Simulation summary

PBE+D3(BJ) run on trigonal Te (P3121), at 3 GPa (remark: without LO-TO splitting) finished: highest-frequency Γ mode without LO–TO splitting = 129 cm^-1 [expt.: Te (P3221) at ambient pressure: highest zone-centre phonon 142 cm⁻¹ (Raman)]
PBE+rVV10L run on cubic nickel germanide (Pm-3m, No. 221) finished: volume = 13 Å³/atom [expt.: NiGe (Pnma): volume 13.40 Å³/atom (diffraction)]
DFT-PBEsol run on wurtzite beryllium sulfide, P = 5 GPa finished: min. optical phonon freq. at Γ (imag. as negative) = 153.0 cm^-1, one-third of the trace of the high-frequency dielectric tensor = 5.502
DFT-PBE run on orthorhombic Pb2TiSnO6 (Pmm2, No. 25), biaxial ε∥ = -1%, (001) plane finished: first-shell Sn bond distance (max.) = 2.409 Å, εzz (z normal to the (001) plane) = 3.395 %
DFT-PBEsol run on monoclinic Hf2Ti3NbN6 (C2/m, No. 12), biaxial ε∥ = +2%, (001) plane finished: volume = 11 Å³/atom
DFT-r2SCAN run on orthorhombic Ti8CN7 (Cmmm, No. 65), biaxial ε∥ = +2%, (001) plane finished: first-shell C bond distance (max.) = 2.141 Å, εzz (z normal to the (001) plane) = -0.830 %
DFT (LDA) run on WMoS4, nanosheet, uniaxial strain εyy = +3%, y in-plane and ⊥ shortest lattice vector finished: strain-induced change in total energy = 10.79 meV per atom, uniaxial membrane stress (negative in compression) = 3.957 N/m
GFN1-xTB (tight binding) run on zincblende boron nitride, uniaxial strain ∥ [111]: -3% finished: strain-induced change in total energy = 16.55 meV per atom, stress along the uniaxial loading direction (positive for tension) = -30.58 GPa
DFT-PBEsol run on L10 NiCu (P4/mmm, No. 123) (remark: doubtful) finished: D(E) averaged from about 0.2 eV below to about 0.2 eV above EF = 1.146 states/eV per atom
HSEsol run on hexagonal ZnIn2GeO6 (P-6m2, No. 187), keeping the ZnIn2SnO6 lattice finished: calculated smallest direct gap = 0.362 eV
DFT-PBE run on Al2Pb (Fm-3m) (remark: doubtful: the cell is unstable against strain in DFT) finished: C11 = 25.77 GPa, C12 = 42.42 GPa, C44 = -7.90 GPa
HSEsol run on GeSb2Te4, sheet (remark: doubtful) finished: ionization energy = 4.9 eV
PBE+U run on tetragonal K2CoZnF6 (P4/mmm, No. 123) finished: maximum spin magnetic moment on a single atom = 2.760 μB
DFT (LDA) run on NbMo3S8 (Imm2) (remark: doubtful) finished: D(E) averaged from about 0.4 eV below to about 0.4 eV above EF = 0.242 states/eV per atom
MACE-MPA-0 (machine-learned potential) run on tetragonal CoNiIn2 (P4/mmm, No. 123), biaxial ε∥ = -2.4%, (001) plane finished: volume = 15 Å³/atom
PET-OMat-S (machine-learned potential) run on HfRuPtSi2 (I-4m2) finished: volume = 16 Å³/atom
PET-OMAD-S (machine-learned potential) run on Rb2PtS2 (Immm), -3% biaxial strain in the (001) plane finished: volume = 25 Å³/atom [expt.: unstrained Rb2PtS2 (Immm): volume 26.33 Å³/atom (diffraction)]
SCAN run on InGaNSb (R3m) finished: volume = 22 Å³/atom
DFT-PBE run on cubic CsW2N6 (Fd-3m, No. 227), P = 7.5 GPa finished: a = 10.47 Å, theoretical density = 6.774 g/cc, average distance from each atom to its closest neighbor = 2.106 Å, minimum first-shell coordination distance d_min of W = 1.958 Å, first-shell W bond distance (max.) = 1.958 Å, volume strain εV = -7.620 %
DFT-PBEsol run on rhombohedral CdZnTi2O6 (R3, No. 146), biaxial ε∥ = +1%, (0001) plane (remark: doubtful) finished: electron effective mass = 2.92 m_e
Stillinger-Weber (force field) run on tetragonal Zn3S2Te (I-4m2, No. 119), biaxial ε∥ = -1.5%, (001) plane (remark: without LO-TO splitting) finished: highest-frequency Γ mode without LO–TO splitting = 448 cm^-1
DFT-PBEsol run on Mn5Co4Pt (P4/mmm) finished: net magnetic moment μ = 2.1 μ_B/atom
AM05 run on Ba2Mn2Sb2O (P63/mmc) finished: net magnetic moment μ = 1.4 μ_B/atom
PBE0@PBE run on Cs2PNO6 (Pm), -2% biaxial strain in the (100) plane finished: calculated smallest direct gap = 5.915 eV